1. Si7C6Ge (space group R3m), at 1 GPa: LDA (remark: doubtful) average DOS within approximately ±0.4 eV of the Fermi level 0.129 states/eV per atom
2. HfTi7Si8 (space group Pmmm): LDA average DOS within approximately ±0.4 eV of the Fermi level 0.574 states/eV per atom
3. cubic In₃O₄ (indium oxide) (space group Fd-3m): r2SCAN average DOS within approximately ±0.4 eV of the Fermi level 0.175 states/eV per atom
4. Sn2Re2S7Se (space group Pm): r2SCAN+rVV10 average DOS within approximately ±0.4 eV of the Fermi level 0.333 states/eV per atom
5. hexagonal TiMoN₂ (titanium molybdenum nitride) (space group P-6), under uniaxial strain of +1% in the [11-20] direction: r2SCAN (remark: doubtful) average DOS within approximately ±0.4 eV of the Fermi level 0.210 states/eV per atom
6. monoclinic Hf₂Zr₅N₇ (hafnium zirconium nitride) (space group C2/m): LAK average DOS within approximately ±0.4 eV of the Fermi level 0.302 states/eV per atom
7. orthorhombic intermetallic FeBi (space group Cmcm): r2SCAN+rVV10 (remark: not the ground state) average DOS within approximately ±0.4 eV of the Fermi level 0.842 states/eV per atom, maximum local spin moment 2.829 μB
8. NbMo3S7Se (space group P3m1), -0.5% biaxial strain in the (0001) plane: BLYP (remark: doubtful) average DOS within approximately ±0.4 eV of the Fermi level 0.193 states/eV per atom
9. orthorhombic Sc₂NbVAl₄Sb₄ (space group C222): rSCAN average DOS within approximately ±0.4 eV of the Fermi level 0.495 states/eV per atom
10. cubic intermetallic Mn₄Ni₃Pd (space group Im-3m): AM05 average DOS within approximately ±0.4 eV of the Fermi level 0.811 states/eV per atom, maximum local spin moment 3.248 μB
11. tetragonal Hf₅Nb₃C₈ (hafnium niobium carbide) (space group P4/mmm), (100) plane strained biaxially by +0.75%: LDA average DOS within approximately ±0.4 eV of the Fermi level 0.251 states/eV per atom
12. orthorhombic intermetallic MnIr₃ (space group Cmcm), (001) plane strained biaxially by -1%: PBEsol average DOS within approximately ±0.4 eV of the Fermi level 0.958 states/eV per atom, maximum local spin moment 1.937 μB, strain energy 5.947 meV/atom, half-trace of the in-plane stress tensor (compression negative) -7.080 GPa
13. trigonal HfTaV₄N₆ (hafnium tantalum vanadium nitride) (space group P3m1), (10-10) plane strained biaxially by -2.4%: r2SCAN average DOS within approximately ±0.4 eV of the Fermi level 0.595 states/eV per atom, strain energy 10.05 meV/atom, half-trace of the in-plane stress tensor (compression negative) -6.579 GPa
14. trigonal intermetallic NiMoAl₁₀ (space group P312), (0001) plane strained biaxially by -1%: PBE average DOS within approximately ±0.4 eV of the Fermi level 0.495 states/eV per atom, strain energy 1.445 meV/atom, half-trace of the in-plane stress tensor (compression negative) -1.612 GPa
15. Cu3Mn (space group Pmmm), +3% biaxial strain in the (001) plane: PBEsol average DOS within approximately ±0.4 eV of the Fermi level 0.592 states/eV per atom, maximum local spin moment 3.442 μB, half-trace of the in-plane stress tensor (compression negative) 7.238 GPa
16. monoclinic intermetallic La₂Ag₂ZnSn (space group Pc): optB86b-vdW average DOS within approximately ±0.4 eV of the Fermi level 0.717 states/eV per atom
17. tetragonal intermetallic TaCo₂Al (space group P4/mmm), ↑↓↑↓ spin stacking of (001) planes: PBEsol average DOS within approximately ±0.4 eV of the Fermi level 0.928 states/eV per atom, maximum local spin moment 0.000 μB, energy relative to the ferromagnetically initialized state -5.30 meV per Co atom [experiment: TaCo2Al (Fm-3m): ordered moment = 0.75 μB (for Co)]
18. orthorhombic WVO₄ (tungsten vanadium oxide) (space group Pnc2): PBEsol average DOS within approximately ±0.4 eV of the Fermi level 0.552 states/eV per atom, degree of spin polarisation around E_F -1.44 %
19. trigonal TaGeC₂ (space group P3m1), ordered P3m1 structure with 38% unlike-atom pairs: r2SCAN average DOS within approximately ±0.4 eV of the Fermi level 0.271 states/eV per atom, total energy with respect to the P63mc-ordered phase -47.14 meV/atom
20. trigonal Nb₅MoC₃B₃ (space group P3m1): MS2 average DOS within approximately ±0.4 eV of the Fermi level 0.423 states/eV per atom
21. monoclinic ordered W₀.₅Mo₀.₅N (space group Cm): PBE average DOS within approximately ±0.4 eV of the Fermi level 0.394 states/eV per atom
22. cubic CuNiMn₄O₈ (copper nickel manganese oxide) (space group F-43m): PBE average DOS within approximately ±0.4 eV of the Fermi level 0.537 states/eV per atom, degree of spin polarisation around E_F -37.35 %, maximum local spin moment 2.584 μB
23. orthorhombic intermetallic Ag₂In (space group Pmm2): LDA average DOS within approximately ±0.4 eV of the Fermi level 0.302 states/eV per atom
24. trigonal intermetallic Au₅Ag₆Sn₃ (space group P3m1): PBEsol average DOS within approximately ±0.4 eV of the Fermi level 0.354 states/eV per atom
25. hexagonal ZrWN₂ (zirconium tungsten nitride) (space group P-6): AM05 average DOS within approximately ±0.4 eV of the Fermi level 0.157 states/eV per atom
26. trigonal Hf₂Si₄C₃Ge₃ (space group P3m1): rev-vdW-DF2 average DOS within approximately ±0.4 eV of the Fermi level 0.290 states/eV per atom
27. simple cubic elemental silicon: LDA+SOC (remark: doubtful) average DOS within approximately ±0.4 eV of the Fermi level 0.440 states/eV per atom
28. trigonal NbTi₂Mo₃N₆ (niobium titanium molybdenum nitride) (space group P3m1), at 5 GPa: PBE average DOS within approximately ±0.4 eV of the Fermi level 0.523 states/eV per atom
29. MoW2S9 (space group Cmmm), at 3 GPa: GFN1-xTB (tight binding) average DOS within approximately ±0.4 eV of the Fermi level 0.305 states/eV per atom
30. ZrTi3Si8 (space group C222), +2% uniaxial strain along [100]: r2SCAN+rVV10 average DOS within approximately ±0.4 eV of the Fermi level 0.323 states/eV per atom
31. monoclinic Sn₃Si₄C₅Ge₂ (space group Cm), at 4.5 GPa: SCAN average DOS within approximately ±0.4 eV of the Fermi level 0.144 states/eV per atom
32. monoclinic LiAg₃Ir₂O₆ (lithium silver iridium oxide) (space group C2/m), under uniaxial strain of -3% in the [010] direction: r2SCAN average DOS within approximately ±0.4 eV of the Fermi level 0.380 states/eV per atom, degree of spin polarisation around E_F -66.52 %, maximum local spin moment 0.627 μB